[HSE06 hybrid DFT] tetragonal AlNbO4 [I41md]: calculated direct band gap = 3.66 eV
[r2SCAN meta-GGA] Pd5Si2 [C2/c]: shear modulus = 33 GPa, Young's modulus = 93 GPa
[HSE06, as a correction to r²SCAN+rVV10] tetragonal Ag3Ga2InS6 [I-4], (103) face: HSE06 ionization potential = 6.37 eV, electron affinity χ of the lowest-energy surface calculated with HSE06 = 4.32 eV
[HSE06 hybrid DFT] hexagonal Cs2Ge3O9Sn [P63/m]: cell volume per atom = 16 Å³/atom [measured: volume = 16.06 Å³/atom (diffraction)]
[r2SCAN meta-GGA] tetragonal As2NdPd2 [I4/mmm], (103) face: r²SCAN adsorption energy of H = 0.15 eV, *CO adsorption energy ΔE from r2SCAN = -0.731 eV, difference in adsorption energy (H minus CO) at the r2SCAN level = 0.89 eV
[r2SCAN meta-GGA] orthorhombic Cu4Ge4HfY2 [Imm2]: shear modulus = 75 GPa, Young's modulus = 187 GPa
[G0W0 with spin-orbit coupling] monoclinic O3W [P21/c]: calculated energy band gap = 3.0 eV [measured: band gap = 2.7 eV (n-type)]
[r²SCAN+rVV10] hexagonal Bi3OSe3 [P63/m]: cell volume per atom = 28 Å³/atom
[DFT (r²SCAN)] Ruddlesden-Popper Fe2O6Sr3, start: r²SCAN: energy gap Eg of the r²SCAN calculation used as input to G₀W₀ = 1.85 eV
[r²SCAN+rVV10] Zn2Si2As3P [C2]: K0 = 83 GPa
[r²SCAN+D4] rhombohedral BiSb2Te4 [R-3m]: interlayer slip barrier per unit area = 4.87 meV/Å², interlayer sliding barrier (at the harder gap if there are two) = 4.87 meV/Å²
[r2SCAN meta-GGA] monoclinic B24Ba4Ni48S [Cm], spin polarisation off: density ρ = 7.53 g/cm³, E_coh = 5.28 eV per atom, electronic DOS g(EF) = 0.455 per eV per atom
[r2SCAN meta-GGA] Rb3Au7 [Cmmm], (111) surface: work function Φ = 3.1 eV
[r2SCAN meta-GGA] Sr4Ti5Si4O22 [C2/m], (001) surface: surface energy = 1.2 J m⁻²
[DD-RSH-CAM, as a correction to r²SCAN+rVV10] rhombohedral Cl3InSn [R-3], (0001) face (remark: about 0.6 eV more on a face of like energy): EA (DD-RSH-CAM) = 1.74 eV, DD-RSH-CAM ionization potential of the most stable surface = 5.69 eV
[r²SCAN+rVV10] ZnAlAsSe [R3m]: density ρ = 4.53 g/cm³, signed distance to the hull of all other phases (positive above) = 1 meV atom⁻¹, E_coh = 3.51 eV per atom